DFT results

Within PBEsol, Mg2CuO3 in Immm is found to have a DOS near EF (about ±0.2 eV) of 0.546 states/eV per atom, a spin polarisation near the Fermi level of -50.06 % and a maximum spin magnetic moment on a single atom of 0.402 Bohr magnetons.

MgScAlO4 in R3m, #160 (at 2 gigapascals) was studied in PBEsol, where its volume change equals -1.111 %.

Within LDA, a free-standing 2D crystal of WMoS4 (-1.5% in-plane uniaxial strain perpendicular to the shortest lattice vector) is found to have an ionization potential of 6.10 eV.

In the lab, WC (hexagonal, P-6m2) shows a density of 15630 kg/m³. Within LDA, zinc-blende tungsten monocarbide is found to have a volumetric mass density of 12.96 g/cm³, a nearest-neighbor distance averaged over all atoms of 2.012 Å, a lattice parameter a of 4.647 Å and an average W-site bond length (4 nearest neighbors) of 2.012 Å.

alpha-ThSi2-type LaSi2 in I41/amd (+4.5% shear strain between [110] and [001]) was studied in MACE-MPA-0 (machine-learned potential), where its strain energy equals 6.771 meV per atom and its σ_shear equals 2.240 GPa.

Within PBEsol, MgCd2ZnO4 in Pm, #6 is found to have an E_form of -1.55 eV/atom.

Within PET-OMAD-S (machine-learned potential), Al7GaN8 in P3m1, #156 is found to have a mean atomic volume of 10.6 A^3/atom.

Within PBEsol, KNa3Ga6 in I4mm (remark: doubtful: the k-mesh, or the interpolation on it, may be too coarse) is found to have a DOS near EF (about ±0.2 eV) of 0.070 states/eV per atom.

Within PBE, GaAlO3 in Cm, #8 (-3% isotropic strain within the (010) plane) is found to have a lattice parameter a of 11.82 Å, a cell length b of 3.065 Å, a cell length c of 5.619 Å, a volumetric mass density of 4.863 g/cm³, a nearest-neighbor distance averaged over all atoms of 1.817 Å and a smallest first-neighbour distance of oxygen of 1.763 Å.

As measured, unstrained HfS2 (C6, P-3m1) has a = 3.622, c = 5.88 Å. As measured, unstrained HfS2 (hexagonal, P-3m1) has a density of 6.03 g/cm³ (theoretical density). 1T-hafnium disulphide (+1.6% isotropic strain within the (0001) plane) was studied in PBE+D3(BJ), where its lattice parameter a equals 3.656 Å, its cell length c equals 5.719 Å, its volumetric mass density equals 6.086 g/cm³, its nearest-neighbor distance averaged over all atoms equals 2.548 Å, its smallest first-neighbour distance of hafnium equals 2.548 Å and its d_max from Hf to its first coordination shell equals 2.548 Å.

Within PBEsol, IrRhCu6 in P-6m2, #187 (at 12 gigapascals) is found to have a volume change of -5.156 %.

Within GFN1-xTB (tight binding), Pb2SeTe in R-3m, #166 is found to have a mean atomic volume of 27.9 A^3/atom.

Experiment gives VO2 (tetragonal, P42/mnm) a formation enthalpy of -713 kJ/mol, or -2.46 eV/atom. Within PBE, rutile vanadium(IV) oxide in P42/mnm, #136 (ferromagnetically ordered) is found to have an E_form of -2.37 eV/atom.

Within r2SCAN, HfNbCr2Mo4 in P4/mmm, #123 is found to have a mean atomic volume of 15.3 A^3/atom.

As measured, PbSe (Fm-3m) has a band gap of 0.27 eV (approximate). Within LDA, PbSe in P63/mmc is found to have a calculated Eg of 1.07 eV.

W3Ag in Cmmm, #65 (at 4.5 gigapascals) was studied in revPBE, where its calculated Eg equals 0.00 eV.

In the lab, B (β-rhombohedral, R-3m) shows a hole mass of 1.8 m_e. α-elemental boron was studied in LDA, where its orientationally averaged effective hole mass (harmonic average) equals 0.288 m0.

Within PBEsol, Ba2Zr2Pd3O8 in I4/mmm, #139 (remark: doubtful) is found to have a DOS near EF (about ±0.4 eV) of 0.521 states/eV per atom.

Ta2GaC MAX phase in P63/mmc was studied in rVV10, where its mean atomic volume equals 14.6 A^3/atom.

Within PBE, HoTb2Ni4Ge4 in Immm is found to have an E_form of -0.72 eV/atom.

As measured, OsSi (P213) has a formation enthalpy of -65.2 kJ/mol (298 K). B20 osmium monosilicide was studied in LDA, where its E_form equals -0.40 eV/atom.

B2NP in R3m (-0.75% biaxial strain in the (0001) plane) was studied in PBE, where its strain energy equals 1.697 meV per atom and its mean in-plane stress (negative in compression) equals -3.930 GPa.

When ZrTiO4 (alloy, Pbcn) at ambient pressure is measured, the band gap is 3.65 eV (diffuse reflectance at room temperature). Within PBE0, ZrTiO4 (zirconium titanate) in P21/m, #11 (at 10 gigapascals) is found to have a calculated lowest direct band-gap energy E_dir of 5.292 eV.

Within PBEsol, monoclinic rubidium tantalate (+3.6% axial strain in the [010] direction) is found to have a strain energy of 8.088 meV per atom and an applied uniaxial stress (σ > 0 for tension) of 4.451 GPa.